DFT (PBE) run on Ga2SbAs (P3m1), +2% biaxial strain parallel to (0001) finished: ΔE vs. the undeformed cell = 7.185 meV atom⁻¹, average in-plane normal stress (+ tensile, − compressive) = 2.170 GPa
PET-OMAD-S (machine-learned potential) run on W5MoN6 (Pmm2) (remark: without LO-TO splitting) finished: ω_max(Γ) = 528 cm-1
PET-OMat-S (machine-learned potential) run on Li4MgZnSiGeO8 (Pm), at 4.5 GPa finished: volume = 10.3 Å^3/atom
DFT (PBE) run on YReOs2Si2 (Cmmm), at 6 GPa finished: volume = 16.1 Å^3/atom
PET-OMAD-S (machine-learned potential) run on InFeNP (Pmm2), +1.5% biaxial strain parallel to (001) finished: ΔE vs. the undeformed cell = 4.412 meV atom⁻¹, average in-plane normal stress (+ tensile, − compressive) = 3.075 GPa
hybrid DFT (HSE06) run on Ba2ZrTiO6 (Fm-3m) finished: calculated band-gap energy = 3.86 eV; vs expt.: Ba2ZrTiO6 (alloy, Pm-3m): band gap = 3.3 eV (diffuse reflectance)
PET-OMat-S (machine-learned potential) run on K2LiScCl6 (Fm-3m) finished: volume = 25.9 Å^3/atom
DFT (PBEsol) run on Sn6SbAs3 (R-3m) finished: calculated band-gap energy = 0.00 eV
DFT (PBEsol) run on Sc3Ga2AlN6 (C2/m) finished: calculated smallest valence-to-conduction band gap at the same k-point = 1.192 eV
DFT (PBE) run on BaSrTiSnO6 (Pmmm), at 2.5 GPa finished: lattice parameter a = 4.053 Å, lattice parameter b = 5.700 Å, c = 5.720 Å, volumetric mass density = 6.127 g/cc, mean nearest-neighbor separation = 2.160 Å, smallest first-neighbour distance of oxygen = 1.966 Å
mBJ run on Mg2TiSiO6 (R3), +1.6% biaxial strain in the (10-10) plane finished: average electron effective mass = 3.66 m_0
DFT (PBEsol) run on InSe, sheet finished: average electron effective mass = 0.17 m_0
DFT (PBE) run on CdHgO2 (P4/mmm), under uniaxial strain of +2.25% in the [100] direction finished: volume = 14.3 Å^3/atom; vs expt.: unstrained CdHgO2 (C2/m): volume = 15.04 Å³/atom (diffraction)
DFT (PBEsol) run on Zn3Hg3Se2Te4 (P3m1) finished: formation energy = -0.28 eV/atom
MACE-MPA-0 (machine-learned potential) run on In10GaSn (C2) finished: formation energy = 0.02 eV/atom
DFT (PBE) run on Ag5CuGaSn (Pmm2) finished: formation energy = 0.01 eV/atom